{"compound": "r-BN", "space_group": "No. 160", "system": "ε_biax = -1.5% in the (0001) plane", "measured": "unstrained BN (3-layer polytype, R3m): optical gap 5.95 eV (8 K, micro-photoluminescence)", "method": "HSE06", "computed energy gap [eV]": 5.48}
{"compound": "tetragonal GeSi5", "space_group": "No. 119", "system": "under uniaxial strain of -2.4% in the [001] direction, other dimensions fixed", "method": "GFN1-xTB (tight binding)", "computed energy gap [eV]": 0.34}
{"compound": "hexagonal TaMoRh6", "space_group": "No. 187", "method": "PBEsol", "computed energy gap [eV]": 0.00}
{"compound": "hexagonal MgScRh", "space_group": "No. 189", "method": "r2SCAN+rVV10", "computed energy gap [eV]": 0.00}
{"compound": "trigonal Cd3Zn3SeTe5", "space_group": "No. 156", "system": "uniaxial [0001] strain of +1%", "method": "MGGAC", "computed energy gap [eV]": 1.40}
{"compound": "rhombohedral InAlS3", "space_group": "No. 161", "method": "B3LYP", "computed energy gap [eV]": 2.88}
{"compound": "monoclinic Al2InGa2As5", "space_group": "No. 8", "system": "ε_biax = -1.2% in the (010) plane", "method": "TASK", "computed energy gap [eV]": 1.92}
{"compound": "NbCrN", "space_group": "P4/nmm", "system": "+2% uniaxial strain along [001], other dimensions held", "method": "HSE06", "computed energy gap [eV]": 0.00}
{"compound": "orthorhombic Pb5Ge2Si3", "space_group": "No. 44", "method": "HSE06", "computed energy gap [eV]": 0.00}
{"compound": "tetragonal V2Pd5Pt", "space_group": "No. 139", "method": "HSE06", "remark": "not the ground state", "computed energy gap [eV]": 0.00}
{"compound": "tetragonal NbAu4", "space_group": "No. 87", "system": "under uniaxial strain of -2.4% in the [001] direction, other dimensions fixed", "method": "HSEsol", "computed energy gap [eV]": 0.00}
{"compound": "orthorhombic MgZr3N", "space_group": "No. 47", "system": "biaxially strained by -3.6% in the (100) plane, cell otherwise fixed", "method": "PBEsol", "computed energy gap [eV]": 0.00}
{"compound": "triclinic YLu3S8", "space_group": "No. 1", "method": "HSE06", "computed energy gap [eV]": 2.79}
{"compound": "Sr2CaGaN3", "space_group": "P4/mmm", "system": "+5.4% shear strain between [110] and [001]", "method": "PBEsol", "computed energy gap [eV]": 0.00}
{"compound": "tetragonal CuHg2AlSe4", "space_group": "No. 121", "method": "mBJ", "computed energy gap [eV]": 0.55}
{"compound": "LuAl2Si2", "space_group": "P-3m1", "system": "+1.6% biaxial strain in the (0001) plane, other dimensions held", "method": "mBEEF", "computed energy gap [eV]": 0.00}
{"compound": "cubic Rb4Ta3NbO12", "space_group": "No. 229", "method": "vdW-DF2", "computed energy gap [eV]": 1.83}
{"compound": "tetragonal ScIn4N5", "space_group": "No. 119", "method": "HSE06", "computed energy gap [eV]": 1.16}
{"compound": "monoclinic IBrCl2", "space_group": "No. 8", "method": "HSE06+D3(BJ)", "remark": "doubtful: this method may have relaxed the cell to another structure than the given one", "computed energy gap [eV]": 2.98}
{"compound": "trigonal Zr2Te", "space_group": "No. 164", "method": "HSE12s", "computed energy gap [eV]": 0.00}
{"compound": "orthorhombic Li2GeSe2Te", "space_group": "No. 44", "system": "ε_biax = +1.5% in the (001) plane", "method": "HISS+SOC", "computed energy gap [eV]": 1.88}
{"compound": "tetragonal CsZn4BiAs2", "space_group": "No. 123", "system": "at 2 GPa", "method": "HISS+SOC", "computed energy gap [eV]": 0.00}
{"compound": "rhombohedral Mg2Cd3S5", "space_group": "No. 166", "system": "biaxially strained by +2% in the (10-10) plane, cell otherwise fixed", "method": "LDA", "computed energy gap [eV]": 0.70}
{"compound": "trigonal SnGeSi4", "space_group": "No. 156", "system": "uniaxial [0001] strain of -0.8%", "method": "HSE06", "remark": "doubtful", "computed energy gap [eV]": 0.25}